Within DFT-LDA, CdZnS2 [I-42d] is found to have a volume of 21.1 Å³/atom.

Within GGA-PBEsol, MgZn3O4 [P3m1] (+2% uniaxial deformation along [0001]) is found to have a volume of 11.9 Å³/atom.

Within GGA-PBE, MnMoGe2 [P2_1] (-1% isotropic strain within the (001) plane) is found to have a volume of 14.7 Å³/atom.

A15 Mo3Pt [Pm-3n] (-0.8% uniaxial strain along [111]) was studied in EAM (force field), where its volume equals 16.0 Å³/atom. In experiments on unstrained Mo3Pt (Pm-3n), the volume is 15.50 Å³/atom (diffraction).

Within GGA-PBEsol, omeiite (OsAs2) (+1.5% isotropic strain within the (010) plane) is found to have a volume of 17.3 Å³/atom. Experimentally, unstrained OsAs2 (Pnnm) has a volume of 16.82 Å³/atom (diffraction).

VSnSe4 [P-3m1] was studied in PBE+D3(BJ), where its volume equals 22.4 Å³/atom.

Within GGA-PBEsol, Cr2Se3 [R-3] is found to have a volume of 18.4 Å³/atom. In experiments on it, the volume is 19.49 Å³/atom (diffraction).

Within DFT-LDA, Na2ClF [P4/mmm] is found to have a volume of 16.7 Å³/atom.

Within PBE+U, FeGa2P3O12 [C2] is found to have a volume of 14.0 Å³/atom.

Within vdW-DF-C09, RhPt [R-3m] is found to have a volume of 14.4 Å³/atom.

Within optB88-vdW, TaMoS4 [P-3m1] is found to have a volume of 18.9 Å³/atom.

Within PBE+D3(BJ), TaW2MoS8 [P-6m2] is found to have a volume of 17.7 Å³/atom.

Within r2SCAN meta-GGA, ZnLaScO4 [I4mm] is found to have a volume of 12.7 Å³/atom.

ReWMo2O12 [I4mm] (-1.2% uniaxial strain along [001]) was studied in MACE-MPA-0 (machine-learned potential), where its volume equals 14.3 Å³/atom.

CrNiB3 [Cmcm] was studied in GGA-PBE, where its volume equals 7.8 Å³/atom.

Within MACE-MPA-0 (machine-learned potential), ScZr3Si4 [Imm2] (+2% isotropic strain within the (001) plane) is found to have a volume of 18.2 Å³/atom.

Within SevenNet-l3i5 (machine-learned potential), SrCaSn2O6 [I-42m] is found to have a volume of 13.4 Å³/atom.

Within GFN1-xTB (tight binding), Si6CGe5 [P3m1] (at 2 GPa) is found to have a volume of 20.6 Å³/atom.

Hf4Ta [P-3m1] (at 0.5 GPa) was studied in MACE-MPA-0 (machine-learned potential), where its volume equals 21.5 Å³/atom.

double perovskite Cs2KInF6 was studied in GGA-PBE, where its volume equals 21.0 Å³/atom.

Li2AgSn2 [I41/amd] was studied in GGA-PBEsol, where its volume equals 20.5 Å³/atom.

monoclinic TiO (-1% isotropic strain within the (001) plane) was studied in GFN1-xTB (tight binding) (remark: doubtful: it relaxed to a cell whose proportions differ from the given one's by over 8%), where its volume equals 10.7 Å³/atom. Experimentally, unstrained TiO (C2/m) has a volume of 10.80 Å³/atom (diffraction).

HgGeAsBi [R3m] was studied in DFT-LDA, where its volume equals 29.2 Å³/atom.

rutile SnO2 [P42/mnm] (+1.6% uniaxial strain along [001]) was studied in PBE+D3(BJ), where its volume equals 12.4 Å³/atom. In experiments on unstrained SnO2 (P42/mnm), the volume is 11.92 Å³/atom (diffraction).